We ran HSE on monoclinic La₂MgNbO₆ (P2₁/c, no. 14) and found that its calculated lowest direct bandgap is 1.68 eV.
We ran vdW-DF-cx on rhombohedral Pb₃Te₂Br₂ (R3̄m, no. 166) and found that its crystal density is 7.14 g/cm3 and its formation energy ΔE_cp relative to the most competing phases is 27 meV/atom.
We ran PBEsol against the same mixture relaxed again on orthorhombic MgPtSi (Pnma, no. 62) (compare: mixture) and found that its PBEsol decomposition energy ΔE_decomp (compound minus competing-phase mixture) is -20 meV/atom.
When a (013)-oriented surface of orthorhombic BiGa₇P₈Se₃₂ (I222, no. 23) is calculated with r2SCAN+rVV10 (remark: may be polar), the surface energy γ is 0.3 J/m^2.
When YPdGa2 (Cmcm) is calculated with r2SCAN+rVV10, the formation energy is -0.9 eV atom⁻¹.
When a H interstitial defect in cubic Zn₄Te₃Se (P4̄3m, no. 215) is calculated with the study of a defect (r2SCAN+rVV10, against HSE06's band edges), the defect formation energy at mid-gap under the most favorable growth conditions is 2.13 eV.
We ran r²SCAN on orthorhombic Pt₃Sn₂ (Cmcm, no. 63) and found that its magnetic moment is 0.0 Bohr magnetons per atom.
When monoclinic TiSi₂O₆ (C2/c, no. 15) is calculated with HSE, the V/N is 12 Å^3/atom.
We ran r²SCAN on post-perovskite CaSnO₃ and found that its V/N is 12 Å^3/atom. In experiments on CaSnO3 (Pm-3m), the volume is 10.97 Å³/atom (diffraction).
We ran the study of adsorption in HSE06 (starting from r2SCAN's structures) on a (210)-oriented surface of orthorhombic LaTiTaO₆ (Pna2₁, no. 33) (slab: large) and found that its CO adsorption energy (HSE06) is -0.45 eV.
When HgCd2Se3 (Cc) is calculated with r²SCAN, the high-frequency dielectric constant ε_∞ (r2SCAN) is 8.32.
We ran r²SCAN on a (202̄1)-oriented surface of hexagonal Tc₃Co (P6₃/mmc, no. 194) and found that its surface energy γ is 3.0 J/m^2.